crystal; symmetry; functional; average volume per atom [Å3/atom]; observed
Ni3TeO6; R3; r²SCAN+U; 10.4; volume = 10.37 Å³/atom (292 K, diffraction)
KPt2S3; R-3m; r²SCAN+rVV10; 22.5; volume = 22.63 Å³/atom (diffraction)
GeKS4Y; P2_1; DFT-r2SCAN; 25.6; -
HfSnO4 (hafnium tin oxide); P2/c; DFT-HSE06; 12.1; -
ordered Ga0.5Al0.5N; P3m1; r²SCAN+rVV10; 10.8; -
chalcopyrite copper aluminium disulphide; -; DFT-r2SCAN; 18.3; volume = 18.57 Å³/atom (diffraction)
Cu2HgSnSe2S2; C2; DFT-HSE06; 23.2; -
BaCoTeO6; P312; r²SCANh; 14.2; -